DFT results

Within r2SCAN meta-GGA, MgZrN2 (R-3m) (-1% biaxial strain in the (0001) plane) is found to have an εzz (z normal to the (0001) plane) of 0.372 %. Ca2AuCuP2 (P-6m2) (-1% biaxial strain in the (10-10) plane) was studied in HSE06 hybrid DFT, where its softest optical mode frequency at q = 0 (negative if unstable) equals 76.87 cm⁻¹. Within DFT (PBEsol), ZrTiAl6 (P4/mmm) is found to have an elastic tensor component C44 of 81.56 GPa, a Poisson's ratio (Hill) of 0.230, a longitudinal sound velocity vl (polycrystalline) of 7.322 km/s, a transverse wave speed cT in a polycrystalline solid of 4.338 km/s and a θD from elastic constants of 566.0 K. Within r2SCAN meta-GGA, Hf2MoPd (P4/mmm) (remark: without LO-TO splitting) is found to have an ω_max(Γ) of 206 cm⁻¹. Ca2SeF2 (Fmmm) was studied in r2SCAN meta-GGA, where its mean atomic volume equals 17.5 Å³/atom. LiBeBi (P63mc) was studied in DFT (PBEsol) (remark: doubtful), where its one-third of the trace of the high-frequency dielectric tensor equals 17.09, its phonon thermal conductivity κph in the plane normal to c at 300 K equals 5.700 W/mK and its directionally averaged long-wavelength refractive index equals 4.133. IrZnIn2 (P63/mmc) was studied in r2SCAN meta-GGA, where its enthalpy of formation equals -0.24 eV atom⁻¹. potassium hexafluorotantalate(V) (R-3) was studied in DFT (PBEsol), where its softest optical mode frequency at q = 0 (negative if unstable) equals 20.49 cm⁻¹, its one-third of the trace of the high-frequency dielectric tensor equals 1.731, its directionally averaged long-wavelength refractive index equals 1.316 and its birefringence n∥ − n⊥ relative to the optic axis equals 0.000. Within DFT (PBEsol), YSc2In3Te6 (C2/m) (remark: without LO-TO splitting) is found to have an ω_max(Γ) of 224 cm⁻¹. Within DFT (PBEsol), Sr6AlFeO2 (Fm-3m) (-1.5% uniaxial strain along [111]) is found to have a unit cell dimension a of 10.13 Å, a ρ of 4.098 g/cc, an average distance from each atom to its closest neighbor of 2.737 Å, a distance from strontium to the closest atom in its first coordination shell of 2.530 Å, a largest Sr–ligand distance in the first coordination shell of 2.533 Å and an average transverse strain of 0.299 %. YLu5WO12 (P1) was studied in r²SCAN+D3(BJ) (remark: doubtful: it includes the strain energy of another functional's geometry), where its enthalpy of formation equals -3.65 eV atom⁻¹. Within MACE-MPA-0 (machine-learned potential), Al5As2Sb3 (R3m) is found to have an enthalpy of formation of -0.26 eV atom⁻¹. K2TeBr4I2 (I4/mmm) was studied in r2SCAN meta-GGA, where its orientationally averaged effective hole mass (harmonic average) equals 1.098 m₀ and its frequency of the highest optical mode at Γ in the computed cell equals 188.8 cm⁻¹. Within GW (G0W0@r²SCAN), GeSi5 (Imm2) is found to have a calculated minimum vertical band gap of 1.699 eV. TiPtSi (P63mc) was studied in LAK, where its mean atomic volume equals 15.6 Å³/atom. MgNiP (P4/nmm) was studied in DFT (PBEsol), where its elastic tensor component C33 equals 200.6 GPa, its elastic tensor component C44 equals 65.61 GPa, its ħω_p (directional average) equals 4.283 eV, its Drude ħω_p (ab-plane component) equals 4.454 eV, its Drude plasma energy ħω_p along the c axis equals 3.919 eV and its ⟨ρλ⟩ (orientational average) equals 12.47 10⁻¹⁶ Ω m². In4GaSb3Te3 (Pmm2) was studied in HSE06 hybrid DFT (remark: doubtful: it includes the strain energy of another functional's geometry), where its energy relative to the composition-weighted average of Ga5Sb3Te3 and In5Sb3Te3 in their Pmm2 forms equals -0.372 meV per atom. Si2CGe (P3m1) (+0.8% biaxial strain in the (0001) plane) was studied in r2SCAN meta-GGA, where its e-ph resistivity at 300 K (I ∥ ab) equals 69.24 μΩ cm, its phonon contribution to the c-axis resistivity at 300 K equals 154.4 μΩ cm, its λep equals 0.598 and its mean free path of electrons at 300 K equals 5.133 nm. Within PET-MAD-S 1.6 (machine-learned potential), Mg6BeSe3Te4 (R3m) is found to have a softest optical mode frequency at q = 0 (negative if unstable) of 21.66 cm⁻¹. Ba2CrSbO6 (Fm-3m) (-0.75% biaxial strain in the (111) plane) was studied in HSE06 hybrid DFT, where its calculated band gap equals 2.76 eV. Within HSE06 hybrid DFT, K2CaSn2S4 (C2/m) (+2.4% biaxial strain in the (100) plane) is found to have a calculated minimum vertical band gap of 1.651 eV. Hf2AlB6 (P6/mmm) was studied in DFT (PBEsol), where its bulk modulus K equals 241 GPa. trigonal silver(I) dicyanamide (P3121) (+2.25% shear strain between [0001] and [11-20]) was studied in DFT (PBEsol), where its one-third of the trace of the high-frequency dielectric tensor equals 4.024 and its directionally averaged long-wavelength refractive index equals 2.006. Within HSE06 hybrid DFT, RbCsZn2AsP (C2/m) is found to have an average distance from P to its 3 nearest neighbors of 2.382 Å and an average distance from As to its 3 nearest neighbors of 2.464 Å. LaYSe3 (Pnma) was studied in r2SCAN meta-GGA (remark: doubtful: two programs disagree under PBEsol), where its me* equals 1.22 m₀. BaSrS2O8 (P-3m1) was studied in DFT (PBEsol), where its me* equals 0.66 m₀. MgZnSe2 (P-4m2) (1 + 1 superlattice) was studied in r2SCAN meta-GGA, where its mean atomic volume equals 24.4 Å³/atom. Ti4CdC2P (P-6m2) was studied in DFT (PBEsol) (remark: without LO-TO splitting), where its ω_max(Γ) equals 620 cm⁻¹. Within DFT (PBEsol), CdHgZn2Te4 (Cm) is found to have a me* of 0.04 m₀. NaCaCdAs (F-43m) was studied in SCAN+rVV10, where its enthalpy of formation equals -0.56 eV atom⁻¹. SiSe2 (I-42d) (at 1.5 GPa) was studied in PET-OMAD-S (machine-learned potential) (remark: without LO-TO splitting), where its ω_max(Γ) equals 446 cm⁻¹. In the lab, SiSe2 (bulk chain structure of edge-sharing tetrahedra, Ibam) at ambient pressure shows a highest zone-centre phonon of 515 cm⁻¹ (Raman). Within HSE06 hybrid DFT, Cd2HfZn3 (P4/mmm) is found to have an average DOS within approximately ±0.2 eV of the Fermi level of 0.254 states/eV per atom.